DFT results

Formula & Space group & System & Functional & Calculated Eg [eV] & expt. \\
\hline
rhombohedral Cs2O (11-20) & R-3m & 4.2 Å film & HSE06@PBE & 1.95 & bulk Cs2O (R-3m): band gap 2.0 eV \\
rhombohedral Al8C4SO3 & R3m & - & HSE06 hybrid DFT & 0.42 & - \\
Bi4InSbTe9 & Cm & sheet, 2 layers & vdW-DF-cx & 0.33 & - \\
trigonal Al2CS (11-20) & P3m1 & 3.5 Å film & HSE06@PBE & 2.70 & - \\
rhombohedral CrBr3 & - & 2D sheet, 2 layers & HSEsol & 2.90 & bulk CrBr3 (R-3): optical gap 1.48 eV (1.6 K, photoluminescence) \\
4H-Ag & P63/mmc & (0001) surface, 16.3 Å film & PBE+SOC & 0.00 & bulk Ag (Fm-3m): band gap 0 eV (a metal, no gap) \\
tetragonal Al2AsSb (100) & P-4m2 & 19.1 Å film & revTPSS & 0.63 & - \\
ZnO & P42/mnm & (110) surface, 17.6 Å film & DFT (PBEsol) & 0.88 & bulk ZnO (wurtzite, P63mc): band gap 3.2 eV \\